Formula	Symmetry	Case	observed	Method	Remark	Result
trigonal Al3CuNiCo	P3m1, No. 156	-	-	MACE-MPA-0 (machine-learned potential)	-	lowest zone-center optical phonon frequency (negative if imaginary) 114.8 cm^-1
Na6CdBr8	Fm-3m	-	-	PET-OMAD-S (machine-learned potential)	-	lowest zone-center optical phonon frequency (negative if imaginary) 49.04 cm^-1
trigonal ordered In0.5Ga0.5Sb	P3m1, No. 156	-	-	revPBE	-	lowest zone-center optical phonon frequency (negative if imaginary) 35.34 cm^-1
monoclinic NiPt7Ge3Si5	Pm, No. 6	-	-	MACE-MPA-0 (machine-learned potential)	-	lowest zone-center optical phonon frequency (negative if imaginary) 31.41 cm^-1
orthorhombic VGaO4	Cmmm, No. 65	-	-	MACE-MPA-0 (machine-learned potential)	-	lowest zone-center optical phonon frequency (negative if imaginary) -246.9 cm^-1
monoclinic Al2CuAg	P2/m, No. 10	+1.2% biaxial strain in the (001) plane	-	EAM (force field)	doubtful: it relaxed to a cell whose proportions differ from the given one's by over 8%	lowest zone-center optical phonon frequency (negative if imaginary) 91.47 cm^-1
tetragonal TaScBa2O6	P4/mmm, No. 123	-	-	LDA	-	lowest zone-center optical phonon frequency (negative if imaginary) 39.04 cm^-1
cubic Co4NbTi	F-43m, No. 216	-	-	PET-OMat-S (machine-learned potential)	-	lowest zone-center optical phonon frequency (negative if imaginary) 33.17 cm^-1
SiGe	Pmma	-	-	PBEsol	-	lowest zone-center optical phonon frequency (negative if imaginary) 93.09 cm^-1
Zr4In2BO	P-3m1	-	-	PET-OMat-S (machine-learned potential)	-	lowest zone-center optical phonon frequency (negative if imaginary) 52.76 cm^-1
In2ScAl2N5	R3m	-	-	PET-OMat-S (machine-learned potential)	-	lowest zone-center optical phonon frequency (negative if imaginary) 59.02 cm^-1
rhombohedral InAlAsBi	R3m, No. 160	-	-	PBE+D3(BJ)	-	lowest zone-center optical phonon frequency (negative if imaginary) 35.18 cm^-1
cubic CsCl	Pm-3m, No. 221	-3% biaxial strain in the (110) plane	unstrained CsCl (Pm-3m): electronic permittivity = 2.6	PBE	-	lowest zone-center optical phonon frequency (negative if imaginary) 68.31 cm^-1; average ε_∞ 2.814
ScInN2	P4/mmm	+3% uniaxial strain along [001], other dimensions held	-	PBE	-	lowest zone-center optical phonon frequency (negative if imaginary) 59.56 cm^-1
orthorhombic Ga3InSc2N6	Amm2, No. 38	-	-	PET-MAD-S 1.6 (machine-learned potential)	-	lowest zone-center optical phonon frequency (negative if imaginary) -113.6 cm^-1
Ta5MoC6	Cmmm	-	-	MACE-MPA-0 (machine-learned potential)	-	lowest zone-center optical phonon frequency (negative if imaginary) 77.79 cm^-1
trigonal Al2GaAs2Sb	P3m1, No. 156	-	-	LDA	-	lowest zone-center optical phonon frequency (negative if imaginary) 48.05 cm^-1
tetragonal FeMnTi2	P4/mmm, No. 123	+0.75% biaxial strain in the (001) plane	-	PBE	-	lowest zone-center optical phonon frequency (negative if imaginary) 156.2 cm^-1
rhombohedral AlGaO3	R3c, No. 161	-	-	PBEsol	-	lowest zone-center optical phonon frequency (negative if imaginary) 189.2 cm^-1; average ε_∞ 3.801
Ge11Si	Cm	-	-	PBEsol	-	lowest zone-center optical phonon frequency (negative if imaginary) 56.80 cm^-1
C15 Laves phase Pd2Ba	-	-	-	PBEsol	-	lowest zone-center optical phonon frequency (negative if imaginary) 81.40 cm^-1
rhombohedral In2Zn2CdO6	R3m, No. 160	-	-	SevenNet-0 (machine-learned potential)	-	lowest zone-center optical phonon frequency (negative if imaginary) 41.96 cm^-1
cubic InP	Pa-3, No. 205	on the lattice of InAs	-	CHGNet 0.3.0 (machine-learned potential)	-	lowest zone-center optical phonon frequency (negative if imaginary) 23.39 cm^-1
tetragonal Ge2Si	I-4m2, No. 119	+2% biaxial strain in the (110) plane, other dimensions held	-	rev-vdW-DF2	-	lowest zone-center optical phonon frequency (negative if imaginary) 79.55 cm^-1